Calculated properties

formula, symmetry, case, experimental value, method, result
KIrS2, R-3m, -, -, optB88-vdW, volume 20.1 Å^3/atom
GaInAu₂S₄, "P222₁, no. 17", -, -, PBEsol, density ρ 6.628 g/cc; average nearest-neighbour interatomic distance 2.389 Å; unit-cell edge length a 5.672 Å; b-axis length 11.10 Å; c-axis length 5.623 Å; average distance from the Ga site to its 4 nearest neighbors 2.306 Å
Hg₄CdSe₅, "I-4, no. 82", -, -, r²SCAN, heat of formation -0.34 eV/atom
NiPt₂Ti₃Si₃, "Cm, no. 8", -, -, SevenNet-l3i5 (machine-learned potential), bulk modulus B0 165 GPa
BiInAu₂, "P4/mmm, no. 123", under uniaxial strain of -2.25% in the [100] direction, -, PBEsol+D3, electronic DOS in a window of about ±0.2 eV centered on the Fermi energy 0.439 states/eV per atom
Cu₄Ti₃, "I4/mmm, no. 139", -, volume 13.86 Å³/atom (diffraction), MS-B86bl, volume 13.8 Å^3/atom
Mn₅VTa₄, "P4/mmm, no. 123", -, -, HSE06, volume 13.6 Å^3/atom
MnFePtNi, Imm2, -, -, PBEsol, unit-cell edge length a 3.616 Å; b-axis length 3.663 Å; c-axis length 7.295 Å; density ρ 12.53 g/cc; average nearest-neighbour interatomic distance 2.556 Å
Rb2AuCuTe2, C2/m, -, -, r²SCAN, heat of formation -0.75 eV/atom
Ni₂Ir₇, "P-31m, no. 162", same cell size and shape as Co₇Ni₂, -, HSE06, electronic DOS in a window of about ±0.2 eV centered on the Fermi energy 0.649 states/eV per atom
CuNi₆Ir, "P4/mmm, no. 123", -, -, r²SCAN, heat of formation 0.02 eV/atom
ZrSiS, "P4/nmm, no. 129", "biaxial ε∥ = -2%, (110) plane", -, PBEsol, lowest optical-branch frequency at the BZ center (negative for an imaginary mode) 134.0 cm⁻¹
hexagonal La₂O₃, -, -, "La2O3 (C-form, Ia-3): optical gap 5.6 eV (film, onset of strong absorption, UV absorption edge)", HSE06, calculated lowest direct band-gap energy E_dir 5.433 eV
Ir₂ScHf, "P4₂/mmc, no. 131", -, -, optB88-vdW, calculated bandgap energy 0.00 eV
BiLiCa, "P6₃/mmc, no. 194", -, -, rev-vdW-DF2, C44 28.34 GPa; Voigt-Reuss-Hill Poisson ratio ν_VRH 0.183; longitudinal wave speed cL in a polycrystal 3.560 km/s; polycrystalline transverse sound velocity 2.218 km/s; ΘD (elastic) 244.1 K
AlGa₂In₃P₆, "Pm, no. 6", pressurized to 6 GPa, -, r²SCAN, calculated lowest direct band-gap energy E_dir 1.612 eV